Computed values

tetragonal NiMo (space group P4/mmm, tetragonal) by LDA -> volume 12.4 Å³ per atom
Co4Ta2O9 (space group P-3c1) by PBE+U -> lattice constant a 5.212 Å, lattice constant c 14.26 Å; vs observed: a = 5.17, c = 14.13 Å (trigonal buckled honeycomb, single crystal X-ray diffraction)
triclinic silica (space group P1, triclinic), biaxial ε∥ = -2.4%, (001) plane by PET-MAD-S 1.6 (machine-learned potential) -> volume 16.5 Å³ per atom; vs observed: unstrained SiO2 (P1): volume = 14.74 Å³/atom (diffraction)
tetragonal Ba2SnTiO6 (space group P4/mmm, tetragonal), at the lattice parameters of Sr2SnTiO6 by PBE -> mean distance to the nearest neighbour 2.150 Å, mean distance from the Ba site to its 12 nearest neighbours 2.846 Å